First-principles data

In5Cl9 (space group R-3c), -2.4% biaxial strain parallel to (0001) / PET-OMAD-S (machine-learned potential) / strain energy per atom: 3.815 meV per atom / mean biaxial stress (tension positive): -1.023 GPa
rutile GeO2 (space group P42/mnm), -1.5% biaxial strain parallel to (001) / GW (G0W0@PBE) / theoretical bandgap: 3.2 eV; vs measured: unstrained GeO2 (rutile, P42/mnm): band gap 4.68 eV
Cu2ZnO4 (space group I41/a), +0.5% biaxial strain parallel to (110) / PBEsol / mean atomic volume: 10 Å³/atom
Sr2TiSnO6 (space group Fm-3m), uniaxial strain ∥ [110]: -2.4% / B3LYP / theoretical direct band gap: 4.922 eV
In2BPSb2 (space group Imm2) / PBEsol / formation energy from the elements: 0.3 eV/atom
wolframite-type FeWO4, uniaxial strain ∥ [001]: +1.6% / PBE / density of states N(E) averaged over approximately EF ± 0.4 eV: 0.463 states/eV per atom / spin polarisation in the vicinity of the Fermi level: -99.81 % / maximum site-projected spin moment: 3.576 Bohr magnetons / strain energy per atom: 1.689 meV per atom / σ (uniaxial, tension positive): 3.157 GPa; vs measured: FeWO4 (P2/c): ordered moment 4.75 μB (for Fe, at 30 K, by neutron diffraction, on a powder)
Ba2ZnSeO6 (space group Fm-3m) / PBE / lowest optical-branch frequency at the BZ center (negative for an imaginary mode): 102.4 cm⁻¹
CdS (space group P63/mmc), +3% biaxial strain parallel to (11-20) / HSE06@PBE / theoretical bandgap: 1.1 eV; vs measured: unstrained CdS (wurtzite, P63mc): band gap 2.5 eV (bulk)
AlSb (space group F-43m), on the lattice of GaSb / PET-OMat-S (machine-learned potential) / bulk modulus B0: 51 GPa; vs measured: unstrained AlSb (zincblende, F-43m): bulk modulus 58 GPa
RbScTi2O6 (space group I-42m) / PET-MAD-S 1.6 (machine-learned potential) / mean atomic volume: 11 Å³/atom
Pb2ZrSnO6 (space group R3m), uniaxial strain ∥ [0001]: -2.25% / HSE06@PBE / theoretical bandgap: 4.4 eV
C15 Be2Ta, at 3 GPa / r2SCAN (remark: without LO-TO splitting) / top zone-centre optical mode: 671 cm⁻¹
Al2Cu (space group C2/m) / r2SCAN / unit cell dimension a: 13.84 angstrom / b-axis length: 2.770 angstrom / length of lattice vector c: 4.640 angstrom / mass per unit volume: 4.602 g/cm^3 / average nearest-neighbour interatomic distance: 2.611 angstrom / conventional unit-cell parameter β: 107.5 deg; vs measured: Al2Cu (I4/mcm): density 4.35 g/cm³
Nb3Cr3Ga2 (space group Pmm2) / PBE / mass per unit volume: 7.954 g/cm^3 / average nearest-neighbour interatomic distance: 2.458 angstrom / unit cell dimension a: 4.903 angstrom / b-axis length: 5.034 angstrom / length of lattice vector c: 4.857 angstrom / average Nb-site bond length (14 nearest neighbors): 2.861 angstrom
Rb5Mn3O6 (space group I-42d) / r2SCAN / maximum site-projected spin moment: 4.290 Bohr magnetons
MnCoS2 (space group R-3m), +2% uniaxial strain along [0001], other dimensions held / TPSS / net magnetization: 1.4 Bohr magnetons per atom
NbSTe (space group P-6m2) / optB88-vdW / theoretical bandgap: 0.0 eV
GaAl2N3 (space group Cm) / revPBE / theoretical bandgap: 3.2 eV; vs measured: GaAl2N3 (alloy, P63mc): band gap 4.87 eV (film, optical transmittance and reflectance)
β-Mn2V2O7, +3% biaxial strain parallel to (100), zero out-of-plane strain / B3LYP / maximum site-projected spin moment: 4.485 Bohr magnetons; vs measured: unstrained Mn2V2O7 (alpha, triclinic, P-1): ordered moment 5.19 μB (single crystal, for Mn, 4 K, single-crystal neutron diffraction refinement)
FeCoPt (space group P3m1) / EAM (force field) / VRH shear modulus G: 48.37 GPa / Hill-averaged Young's modulus: 133.0 GPa / C11: 282.4 GPa / C12: 152.0 GPa / C13: 114.2 GPa / C33: 269.1 GPa
SrAg4AsSb (space group R3m) / PBE+D4 / formation energy from the elements: -0.3 eV/atom
cinnabar HgTe, +0.5% biaxial strain parallel to (0001) / r2SCAN / theoretical bandgap: 1.0 eV; vs measured: unstrained HgTe (zincblende, F-43m): band gap 0.0 eV (298 K, zero-gap, direct)
YLuP4C4 (space group P4/m) / PET-MAD-S 1.6 (machine-learned potential) (remark: without LO-TO splitting) / top zone-centre optical mode: 1226 cm⁻¹
Hf2SSe3, sheet / rSCAN / theoretical bandgap: 1.0 eV
SiGe (space group P3m1), +3.6% biaxial strain parallel to (0001), zero out-of-plane strain / B3PW91 / theoretical bandgap: 1.1 eV; vs measured: Si0.5Ge0.5 (alloy, amorphous): optical gap 1.43 eV (film, hydrogenated a-Si,Ge:H, about 50 at.% Ge, magnetron sputtered, Tauc plot)
FeCo7 (space group P4/mmm), under +2.25% shear between [110] and [001] / EAM (force field) / strain energy per atom: 1.730 meV per atom / τ: 2.233 GPa
CdZnSn2O6 (space group R3) / PBEsol / formation energy from the elements: -1.6 eV/atom
Ta3NbO10 (space group Pmm2), +2% biaxial strain parallel to (100), zero out-of-plane strain / PBE / electron effective mass m*: 0.62 mₑ
TiNbO4 (space group I-4m2), +2.4% biaxial strain parallel to (001) / RPBE / density of states N(E) averaged over approximately EF ± 0.2 eV: 0.646 states/eV per atom
A15 Ta3Ge / optB88-vdW / theoretical bandgap: 0.0 eV; vs measured: band gap 0 eV (A15 (Cr3Si type), a metal, no gap)
SrLu2SnO6 (space group R32) / PBE / formation energy from the elements: -2.7 eV/atom
W2Mo (space group Cmme), +3.6% biaxial strain parallel to (001), zero out-of-plane strain / r2SCAN / theoretical bandgap: 0.0 eV